chalcopyrite CuAlSe2, +3% biaxial strain in the (100) plane by r2SCAN => cell volume per atom 22 A^3/atom; vs measured: unstrained CuAlSe2 (I-42d): volume 21.54 Å³/atom (diffraction)
Y3PdMg2 in P4/mmm, No. 123 by r2SCAN => cell volume per atom 25 A^3/atom
NbTeSe in P-3m1, No. 164 by HSE06+D3(BJ) => cell volume per atom 22 A^3/atom
Ti2TaMoCo12 in Fmm2, No. 42 by EAM (force field) => cell volume per atom 12 A^3/atom
C10H6Tl2F4N4 in C2/m, No. 12, at 4 GPa by r2SCAN+D3(BJ) => cell volume per atom 10 A^3/atom
InScGe2O7 in C2/m, No. 12 by MACE-MPA-0 (machine-learned potential) => cell volume per atom 13 A^3/atom
SnGe2 in P6_222, No. 180 by MS1 => cell volume per atom 21 A^3/atom
ordered Ga0.5Al0.5P in P3m1, No. 156, -1% biaxial strain in the (0001) plane by PBEsol => cell volume per atom 20 A^3/atom